{"formula": "ordered Hf0.5Zr0.5CoNiIn", "sg": "P-4m2, No. 115", "xc": "LDA", "density of states within about 0.4 eV of the Fermi level [states/eV per atom]": 0.811, "spin polarisation near the Fermi level [%]": -5.49, "largest spin moment on one atom [μB]": 0.362}
{"formula": "Ca3Ag2Zn", "sg": "P4/mmm, No. 123", "case": "zirconium-for-calcium substitution (next to 4 Ag and 4 Zn), 1 in 12", "xc": "HSE", "density of states within about 0.4 eV of the Fermi level [states/eV per atom]": 0.533}
{"formula": "TaAlB", "sg": "Cmcm, No. 63", "case": "(001) facet, 6.2 Å film", "xc": "v2-sregTM", "work function [eV]": 4.29}
{"formula": "Fe2Pt2Ni5", "sg": "C2/m", "case": "(001) surface, 12.5 Å film", "xc": "r²SCAN", "magnetic moment [μB/atom]": 1.19}
{"formula": "ordered Zr0.5Ti0.5GeO4", "sg": "Cm, No. 8", "case": "neutral oxygen vacancy defect (site 2 of 8), 36-atom cell", "xc": "r²SCAN+D3(BJ)", "computed widest gap near the Fermi level [eV]": 2.193, "computed gap between filled and empty levels [eV]": 2.193}
{"formula": "Pt3SeS5", "sg": "Cm, No. 8", "case": "two-dimensional (2D) nanosheet, 2 layers", "xc": "HSE06+D3", "computed band gap [eV]": 1.71}
{"formula": "YPtAg2", "sg": "I4/mmm", "case": "Cu substituting for Ag, 1 in 18", "xc": "r²SCAN+SOC", "density of states within about 0.4 eV of the Fermi level [states/eV per atom]": 0.298}
{"formula": "ZrMoCN", "sg": "P3", "case": "Sn substituting for Zr (3-fold site), 1 in 9", "xc": "HSE12s", "density of states within about 0.4 eV of the Fermi level [states/eV per atom]": 0.309}
{"formula": "LiTlHgTe2", "sg": "C2/m, No. 12", "xc": "HSE", "volume [Å³/atom]": 32.0}
{"formula": "TaMo", "sg": "I4/mmm, No. 139", "case": "(110) facet, 14.4 Å film", "xc": "GGA-PBEsol", "density of states within about 0.2 eV of the Fermi level [states/eV per atom]": 0.908}
{"formula": "SrPdNiAl5", "sg": "Imm2", "xc": "PET-OMat-S (machine-learned potential)", "volume [Å³/atom]": 18.4}
{"formula": "Ti2TaCo8Al", "sg": "Pmm2", "xc": "r²SCAN", "remark": "doubtful", "density of states within about 0.4 eV of the Fermi level [states/eV per atom]": 0.953, "largest spin moment on one atom [μB]": 1.480}
{"formula": "Tl2Se3", "sg": "C2/c", "case": "(010) surface, 12.6 Å film", "xc": "HSE", "computed band gap [eV]": 1.29}
{"formula": "Ti3Cu4Al2", "sg": "P-3m1", "xc": "r²SCAN", "lattice constant a [Å]": 4.262, "lattice constant c [Å]": 7.958}
{"formula": "monoclinic NaNiO2", "xc": "LDA", "density of states within about 0.2 eV of the Fermi level [states/eV per atom]": 0.248, "mean Fermi velocity [10⁵ m/s]": 1.380, "spin polarisation near the Fermi level [%]": 85.42, "largest spin moment on one atom [μB]": 0.686, "observed": "ordered moment = 1 μB (monoclinic Jahn-Teller distorted layered structure, powder, for Ni, neutron diffraction)"}
{"formula": "BaAg2GaGe", "case": "(100)-oriented film, about 9 Å thick (on the ordered crystal's own axes), with Cu for the outermost Ag", "xc": "GGA-PBEsol", "work function [eV]": 2.85}
{"formula": "Ta3WMo2", "sg": "P4/mmm, No. 123", "xc": "r²SCAN", "volume [Å³/atom]": 16.7}
{"formula": "MgPd2Cu", "sg": "Fm-3m, No. 225", "xc": "MACE-MPA-0 (machine-learned potential)", "volume [Å³/atom]": 14.7}
{"formula": "Ag2TeSe4", "sg": "Pbam, No. 55", "case": "tantalum-for-tellurium substitution, 1 in 4", "xc": "mTASK", "density of states within about 0.4 eV of the Fermi level [states/eV per atom]": 0.435}
{"formula": "Sr2Zn3Ga5", "sg": "P-4m2", "case": "neutral Zn vacancy (4-fold site), 30-atom cell, from the pure elements", "xc": "r²SCAN+D3(BJ)-ATM", "formation energy [eV]": 1.02}
{"formula": "layered LiMoO2", "sg": "R-3m", "xc": "HSE", "computed band gap [eV]": 0.00}
{"formula": "Mg2AgGeTe4", "sg": "I-42m", "case": "neutral Ag vacancy, 32-atom cell, from the pure elements", "xc": "r²SCAN+D3(BJ)", "formation energy [eV]": -0.14}
{"formula": "TaNb2Mo5", "sg": "I4/mmm, No. 139", "case": "neutral molybdenum vacancy defect (next to 2 Mo, 4 Nb and 2 Ta), 32-atom cell, from the pure elements", "xc": "GGA-PBEsol", "formation energy [eV]": 3.47}
{"formula": "ordered MnAs0.5Sb0.5", "sg": "P-6m2, No. 187", "xc": "HISS", "density of states within about 0.2 eV of the Fermi level [states/eV per atom]": 0.203, "spin polarisation near the Fermi level [%]": 83.98, "largest spin moment on one atom [μB]": 4.338}